Computed values

GaP by PBE -> bulk modulus 76 GPa; vs measured: bulk modulus 88.7 GPa
CuCo7 in P4/mmm, No. 123 by r2SCAN -> net magnetic moment 1.59 μB/atom
B1 BaSe, (001) biaxial strain, ε = +0.8% by MACE-MPA-0 (machine-learned potential) -> energy relative to the unstrained cell 1.371 meV/atom, mean in-plane stress, positive in tension 0.725 GPa
ordered PbZr0.5Ti0.5O3 in P4mm, No. 99 by PBEsol -> volume 13.4 Å³/atom
δ′-NbN in P6_3/mmc, No. 194, +2% [0001] uniaxial strain by PBE -> volume 11.0 Å³/atom; vs measured: unstrained NbN (P63/mmc): volume 10.55 Å³/atom (diffraction)
ordered Mg0.4Hg0.6Te in Imm2, No. 44 by PBEsol -> formation energy -0.40 eV/atom
BaS2 in C2/c, No. 15, shear strain of +4.5% between the [100] and [010] directions by PBE -> mean distance to the nearest neighbour 2.477 Å, shortest distance from Ba to its first shell of neighbours 3.161 Å, longest distance from Ba to its first shell of neighbours 3.289 Å
Al7P6As in Cm, No. 8 by PBEsol -> mean distance from the Al site to its 4 nearest neighbours 2.381 Å
wurtzite ZnO in P63mc, +1% uniaxial strain along [11-20] by PBE -> lowest optical phonon at the zone centre (negative if imaginary) 90.56 cm⁻¹
ordered Ba0.5Sr0.5TiO3 in Fm-3m, No. 225, (001) biaxial strain, ε = +1.5% by LDA -> density 5.673 g/cm³, mean distance to the nearest neighbour 2.123 Å, shortest distance from Ti to its first shell of neighbours 1.937 Å, longest distance from Ti to its first shell of neighbours 1.984 Å, strain normal to the (001) plane -0.912 %
Mn7FeNi8 in Fmmm, No. 69, +1% axial strain along [100] at fixed cross-section by PBE -> net magnetic moment 2.16 μB/atom
InSb by PBE -> volume 36.5 Å³/atom; vs measured: volume 33.85 Å³/atom (diffraction)
ordered Ti0.5Zr0.5Se2 in Imma, No. 74 by PET-MAD-S 1.6 (machine-learned potential) -> volume 24.4 Å³/atom; vs measured: Ti0.5Zr0.5Se2 (P2/m): volume 23.13 Å³/atom (diffraction)
Ti4C3N in R-3m, No. 166 by PBEsol -> density of states within about 0.2 eV of the Fermi level 0.206 states/eV per atom
NaMg4LaSb4 in P2/m, No. 10 by PET-OMat-S+D3(BJ) (machine-learned potential) -> volume 28.0 Å³/atom
Li2CdSn in P-6m2, No. 187 by SCAN -> density of states within about 0.2 eV of the Fermi level 0.451 states/eV per atom, mean Fermi velocity 9.277 10⁵ m/s
Ag2CO3 in P2_1/m, No. 11, -1.6% [010] uniaxial strain by r2SCAN -> mean electron effective mass 0.75 m_e
Ti3MoAl8 in Imm2, No. 44, (001) biaxial strain, ε = -3% by PBEsol -> longest distance from Ti to its first shell of neighbours 3.114 Å, strain normal to the (001) plane 2.236 %
Ba3IrMn2O9 in R-3m, No. 166 by PBE+U -> largest spin moment on one atom 3.720 μB
L12 Ni3Pt, +2.25% biaxial strain parallel to (001), zero out-of-plane strain by MEAM (force field) -> energy relative to the unstrained cell 15.94 meV/atom, mean in-plane stress, positive in tension 8.959 GPa
NaSr2NbS6 in Fm-3m, No. 225 by SevenNet-l3i5 (machine-learned potential) -> lowest optical phonon at the zone centre (negative if imaginary) -115.0 cm⁻¹
Ni3Fe in R-3m, No. 166, -3.6% axial strain along [0001] at fixed cross-section by EAM (force field) -> energy relative to the unstrained cell 15.54 meV/atom, uniaxial stress, positive in tension -12.99 GPa
ZrPtS2Se2 in P-3m1 by optB88-vdW (remark: doubtful: it includes the strain energy of another functional's geometry) -> formation energy -1.03 eV/atom
Si6Ge5C in Cm, No. 8, shear strain of +5.4% between the [001] and [010] directions by r2SCAN -> mean distance to the nearest neighbour 2.182 Å, shortest distance from Si to its first shell of neighbours 1.949 Å, longest distance from Si to its first shell of neighbours 2.370 Å
reidite (ZrSiO4) in I4_1/a, No. 88, (100) biaxial strain, ε = +1% by r2SCAN -> calculated smallest direct gap 4.829 eV
HfTiVN3 in I4mm, +2.4% biaxial strain in the (001) plane by PBEsol -> volume 10.3 Å³/atom
CrCo3 in R-3m, No. 166 by PET-OMat-S (machine-learned potential) -> bulk modulus 162 GPa
rock salt MgSe by PBEsol (remark: without LO-TO splitting) -> highest zone-center phonon frequency 191 cm-1
NiCu3 in Cmmm, No. 65 by MACE-MPA-0 (machine-learned potential) -> formation energy 0.01 eV/atom
delafossite AuAlO2 in R-3m, No. 166 by PBEsol -> lattice constant a 2.834 Å, lattice constant c 18.64 Å, density 9.832 g/cm³, mean distance to the nearest neighbour 2.100 Å
GeBiSbTe4 in R3m by rev-vdW-DF2 -> lattice constant a 4.322 Å, lattice constant c 40.12 Å, density 7.014 g/cm³, mean distance to the nearest neighbour 3.021 Å, shortest distance from Ge to its first shell of neighbours 2.905 Å, longest distance from Ge to its first shell of neighbours 3.077 Å
Li7Sn2 in Cmmm, No. 65, +1.5% [010] uniaxial strain by rev-vdW-DF2 -> density of states within about 0.4 eV of the Fermi level 0.176 states/eV per atom, energy relative to the unstrained cell 0.690 meV/atom, uniaxial stress, positive in tension 0.827 GPa